First-principles data

HSEsol predicts that enargite-type Cu3PS4 has a lattice constant a of 7.198 Å, a unit cell dimension b of 6.261 Å and a cell parameter along the c axis of 6.009 Å. Experiment gives it a = 7.282, b = 6.339, c = 6.075 Å (diffraction, on the paper's own axes).